According to hybrid DFT (HSE06), NaMoO2 (P-1) has a calculated least direct gap of 1.95 eV.
At the DFT (PBEsol) level, Y4AuN3 (R-3m) (remark: the magnetic order is undecided) shows a net moment of 0.10 μB per atom.
At the Boltzmann equation in r2SCAN level, Sr2MgNiMn4O12 (C2/m) (temperature: 300) shows a mean width of the phonons, as a share of their frequency, in r2SCAN at 300 K of 0.9 % and a share of the lattice thermal conductivity that is tunnelling between modes at 300 K by the Boltzmann equation in r2SCAN of 3.09 %.
At the r2SCAN+D4 level, Li4Ag2Te3 (P-3m1) shows a volume of 23.2 Å³ per atom.
At the r2SCAN+rVV10 level, Zn3Si4H4Br6 (P-3m1) shows a net moment of 0.00 μB per atom.
At the DFT (r2SCAN) level, Ti5N4 (I4/m) shows a volume of 10.5 Å³ per atom.
According to DFT (r2SCAN), Zn4Be3Si3O13 (P-43n) (temperature: 300) has a lattice thermal conductivity in its best direction at 300 K by the Boltzmann equation in r2SCAN of 18.93 W/(m K), a mean lattice thermal conductivity with one isotope of each element at 300 K by the Boltzmann equation in r2SCAN of 19.26 W/(m K), a share of the heat-carrying phonons' scattering that is by four-phonon collisions at 300 K by the Boltzmann equation in r2SCAN of 4.0 %, a free path beyond which half of the heat is carried at 300 K by the Boltzmann equation in r2SCAN of 204.3 nm, a lattice thermal conductivity along a at 300 K by the Boltzmann equation in r2SCAN of 18.93 W/(m K) and a lattice thermal conductivity along b at 300 K by the Boltzmann equation in r2SCAN of 18.93 W/(m K).
According to DFT (r2SCAN), Cu3AgBe2 (Imm2) has a shear modulus of 59 GPa and a Young's modulus of 155 GPa.
According to DFT (r2SCAN), Ba2Sr2Ga5AlO12Te (C2) has an energy of formation of -2.53 eV per atom.
According to DFT (PBEsol), WC (Fm-3m) has a volume of 10.3 Å³ per atom. As measured, WC (P-6m2) has a volume of 10.38 Å³/atom (300 K, diffraction).
At the hybrid DFT (HSE06) level, La2Bi2Th5O10 (I4/mmm) shows an energy of formation of -3.38 eV per atom.
At the hybrid DFT (HSE06) level, Cu3GaTiSe4 (P-43m) shows a net moment of 0.00 μB per atom.
According to DFT (r2SCAN), CuAl4As3Te2 (I-4m2) has a density of 4.40 g/cm³, an energy above competing phases of 14 meV/atom and a cohesive energy of 3.67 eV/atom.
At the fully quasi-harmonic phonons in HSE06 (with r2SCAN's k-mesh correction) level, HfO2 (Pbcn) shows a mean linear thermal expansion at 300 K in the full quasi-harmonic approximation by HSE06 of 2.7 10⁻⁶/K. In experiments on HfO2 (P21/c), the linear thermal expansion coefficient is 5.27 10⁻⁶/K (295 K, compiled room-temperature measurements).
At the DFT (r2SCAN) level, Cu3Sn2Si3P6 (I-43m) shows a shear modulus of 50 GPa and a Young's modulus of 126 GPa.
At the a switching path (energies and Berry phases in r2SCAN) level, LiVO3 (R3c) shows an ideal switching field of 24.1 MV/cm.
At the DFT (PBEsol) level, DyCuAl3 (I4mm) (remark: 4f levels left out) shows a calculated band gap of 0.00 eV.
According to r2SCAN+rVV10, Si2Te3 (P-31m) has a calculated band gap of 1.67 eV. Measurements on Si2Te3 (hexagonal, P-31c) find a band gap of 1.89 eV.
At the DFT (r2SCAN) level, Fe4CoNi5 (P4/m) shows an energy of formation of -0.11 eV per atom.
According to DFT (r2SCAN), HfTi2N3 (P-3m1) has a density of 8.55 g/cm³, an energy above competing phases of 37 meV/atom, a cohesive energy of 6.91 eV/atom and a states at Fermi level of 0.36 per eV per atom.
At the DFT (r2SCAN) level, Zn2Al2SnAs4Se (I-4m2) shows a net moment of 0.00 μB per atom.
According to DFT (r2SCAN), La4NdRu4As2P2O6 (I4/mmm) (remark: 4f moments left out) has a net moment of 0.00 μB per atom.
At the hybrid DFT (HSE06) level, ZnBeO2 (I-42d) shows a calculated least direct gap of 4.61 eV, a density of 4.91 g/cm³ and an energy above competing phases of 55 meV/atom.
At the hybrid DFT (HSE06) level, RbGaP2 (P21) shows a calculated least direct gap of 2.64 eV.
At the r2SCAN+rVV10 level, As2S3 (Pnma) shows an energy of formation of -0.13 eV per atom. When As2S3 (α, orpiment, P21/c) is measured, the formation enthalpy is -85.8 kJ/mol, or -0.178 eV/atom (298.15 K).
At the DFT (r2SCAN) level, CaHgSi(111) surface (F-43m) (remark: perhaps lowered by a distortion) shows a surface energy of 0.61 J/m².
At the r2SCAN+U level, α-Fe2O3 (R-3c) shows a calculated least direct gap of 2.46 eV. When it is measured, the smallest direct gap is 2.58 eV (corundum, photoelectrochemical spectral response).
According to DFT (r2SCAN), Mg6NiO8(210) surface (Fm-3m) (spin polarisation off) (remark: may be polar) has a surface energy of 1.92 J/m².
According to DFT (r2SCAN), ScMoC2(10-14) surface (R-3m) (remark: perhaps lowered by a distortion) has a surface energy of 2.03 J/m².
At the Boltzmann equation in r2SCAN+U level, Cu6SnO8 (Fm-3m) (temperature: 300, grain: 50) shows a mean width of the phonons, as a share of their frequency, at 300 K by the Boltzmann equation in r2SCAN+U of 1.28 % and a share of the lattice thermal conductivity that is tunnelling between modes at 300 K by the Boltzmann equation in r2SCAN+U of 2.50 %.
According to DFT (r2SCAN), KTl5O3 (P2/m) has a net moment of 0.00 μB per atom.
According to DFT (r2SCAN), Mg8Cu2AgIn3 (P4/mmm) (spin-orbit: if heavy) has a phonon-limited resistivity at 300 K along the best direction of 6.31 μΩ cm, a ratio of the highest to the lowest resistivity by direction of 2.62, a phonon-limited resistivity at 77 K by Ziman's formula in r2SCAN, with any correction for spin-orbit coupling of 1.47 μΩ cm, a rise of the phonon-limited resistivity with temperature at 300 K in r2SCAN, with any correction for spin-orbit coupling of 0.354 % per K, a Drude lifetime of the electrons at 300 K in r2SCAN, with any correction for spin-orbit coupling of 12.3 fs and a plasma energy in r2SCAN, with any correction for spin-orbit coupling of 7.07 eV.